First-principles data

| Compound | Symmetry | System | Functional | Remark | Result | measured |
|---|---|---|---|---|---|---|
| TaRu<sub>2</sub>Al | P4/mmm | - | DFT (PBE) | - | V/N 15 Å³ per atom | - |
| Ge5Se2Te3 | R-3m | - | DFT-LDA | - | calculated energy band gap 0.2 eV | - |
| PtNi<sub>3</sub>Si<sub>4</sub> | Pm | (001) in-plane biaxial strain of +1% | DFT (PBE) | - | V/N 13 Å³ per atom | - |
| Ge<sub>2</sub>SbGaTe<sub>5</sub> | P3m1 | (0001) in-plane biaxial strain of -3% | DFT (PBEsol) | - | electronic density of states near the Fermi level (within about 0.2 eV) 0.355 states/eV per atom | - |
| TiGeO4 | F-43m | at 3 GPa | DFT (PBEsol) | without LO-TO splitting | highest-frequency Γ mode without LO–TO splitting 1080 1/cm | - |
| AgAlB<sub>4</sub>C<sub>4</sub> | P2/m | - | DFT (PBE) | - | lattice constant a 4.716 angstrom; cell length b 2.767 angstrom; unit cell dimension c 7.647 angstrom; mass per unit volume 3.884 g cm⁻³; avg. NN distance r<sub>NN</sub> 1.686 angstrom; conventional-cell β 104.4 ° | - |
| willemite-II silicon nitride | I-43d | - | PW91 | - | V/N 10 Å³ per atom | Si3N4 (P63/m): volume 10.39 Å³/atom (200 K, diffraction) |
| CaSrTi<sub>2</sub>O<sub>6</sub> | P4/mmm | - | DFT (PBEsol) | doubtful | hole effective mass (harmonic mean over directions) 1.121 mₑ | - |
| Y4PSe3 | Pm-3m | - | DFT (PBE) | - | mass per unit volume 5.479 g cm⁻³; avg. NN distance r<sub>NN</sub> 2.869 angstrom; lattice constant a 5.738 angstrom; average distance from the Se site to its 6 nearest neighbors 2.869 angstrom | - |
| ordered W<sub>0.5</sub>Mo<sub>0.5</sub>N | Pmm2 | - | r2SCAN meta-GGA | - | longest Mo bond length in the first coordination shell 2.234 angstrom | - |
| AlPS4 | P-42c | +3% biaxial strain in the (001) plane, other dimensions held | PBE+D3(BJ) | - | elastic strain energy 9.286 meV per atom; mean biaxial stress (tension positive) 2.031 GPa | - |
| carbon (C) | Fd-3m | - | RPBE | - | calculated energy band gap 4.1 eV | band gap 5.47 eV (diamond, undoped) |
| ordered Sn<sub>0.75</sub>Si<sub>0.25</sub>O<sub>2</sub> | P2 | uniaxially strained by +3% along [100] | HSE06@PBE | - | calculated smallest valence-to-conduction band gap at the same k-point 3.333 eV | - |
| K6ZnTe4 | P63mc | -2% biaxial strain in the (0001) plane | PET-MAD-S 1.6 (machine-learned potential) | - | V/N 38 Å³ per atom | - |
| ordered W<sub>0.5</sub>Mo<sub>0.5</sub>Se<sub>2</sub> | Pmma | - | PBE+D3(BJ) | - | calculated smallest valence-to-conduction band gap at the same k-point 1.060 eV | W0.5Mo0.5Se2 (alloy, P63/mmc): smallest direct gap 1.56 eV (optical absorption at room temperature) |
| Ge<sub>4</sub>Si<sub>5</sub>C<sub>5</sub> | Cm | uniaxially strained by -1.2% along [100] | r2SCAN meta-GGA | - | electronic density of states near the Fermi level (within about 0.4 eV) 0.091 states/eV per atom; elastic strain energy 1.370 meV per atom; applied uniaxial stress (σ > 0 for tension) -2.725 GPa | - |
| GeSb2Te4 | I-4m2 | - | r2SCAN meta-GGA | doubtful: it includes the strain energy of another functional's geometry | formation enthalpy 0.0 eV/atom | GeSb2Te4 (phase not stated): formation enthalpy -0.136 eV/atom |
| TiTaW<sub>2</sub>Mo<sub>4</sub> | P4/mmm | (001) in-plane biaxial strain of +2.25% | EAM (force field) | - | V/N 17 Å³ per atom | - |
| Pt<sub>6</sub>TiSi<sub>2</sub> | P-6 | (0001) in-plane biaxial strain of -3% | r2SCAN meta-GGA | - | lattice constant a 6.478 angstrom; unit cell dimension c 3.677 angstrom; mass per unit volume 15.84 g cm⁻³; avg. NN distance r<sub>NN</sub> 2.432 angstrom; shortest Ti–X distance (X in the first shell) 2.450 angstrom; longest Ti bond length in the first coordination shell 2.715 angstrom | - |
| Nb<sub>2</sub>S<sub>5</sub> | I4/mmm | - | DFT (PBEsol) | - | electronic density of states near the Fermi level (within about 0.2 eV) 0.443 states/eV per atom | - |
| Co<sub>2</sub>FeNbO<sub>6</sub> | P2<sub>1</sub>/c | - | PBE+U | - | net magnetization 0.1 μ_B/atom | - |
| NbSiP | P4/nmm | - | r2SCAN meta-GGA | - | V/N 15 Å³ per atom | - |
| CsMnMo<sub>2</sub>O<sub>8</sub> | P-1 | - | PBE+U | - | formation enthalpy -2.1 eV/atom | - |
| Ge<sub>2</sub>P<sub>2</sub>Te<sub>5</sub> | P-3m1 | - | HSE06@PBE | - | calculated smallest valence-to-conduction band gap at the same k-point 0.465 eV | - |
| Sr<sub>2</sub>HfZrO<sub>6</sub> | P4/mmm | - | DFT (PBE) | - | mass per unit volume 6.233 g cm⁻³; avg. NN distance r<sub>NN</sub> 2.250 angstrom; lattice constant a 4.161 angstrom; unit cell dimension c 8.323 angstrom; average distance from the Sr site to its 12 nearest neighbors 2.942 angstrom | - |
| GaAl<sub>6</sub>N<sub>7</sub> | R3m | external pressure of 5 GPa | r2SCAN meta-GGA | - | calculated energy band gap 3.4 eV | - |
| nickel (Ni) | Fm-3m | (001) in-plane biaxial strain of -0.75% | DFT (PBEsol) | - | net magnetization 0.7 μ_B/atom | unstrained Ni (fcc, Fm-3m): saturation moment per atom 0.61 μB (298 K) |
| TaMoS<sub>2</sub>Se<sub>2</sub> | P-6m2 | uniaxially strained by +3% along [1-100] | PBE+D3(BJ) | - | electronic density of states near the Fermi level (within about 0.2 eV) 0.450 states/eV per atom; elastic strain energy 9.085 meV per atom; applied uniaxial stress (σ > 0 for tension) 5.011 GPa | - |
| CoRu2Si6 | Immm | - | MACE-MPA-0 (machine-learned potential) | - | formation enthalpy -0.4 eV/atom | - |
| LuIn<sub>2</sub>AlO<sub>6</sub> | R3 | - | SevenNet-l3i5 (machine-learned potential) | - | incompressibility 159 GPa | - |
| lanthanum lutetium oxide (LaLuO<sub>3</sub>) | R-3c | - | DFT-LDA | - | calculated energy band gap 3.8 eV | LaLuO3 (perovskite, Pnma): optical gap 5.6 eV |
| double perovskite Ba<sub>2</sub>ScNbO<sub>6</sub> | - | - | BLYP | - | calculated smallest valence-to-conduction band gap at the same k-point 2.677 eV | - |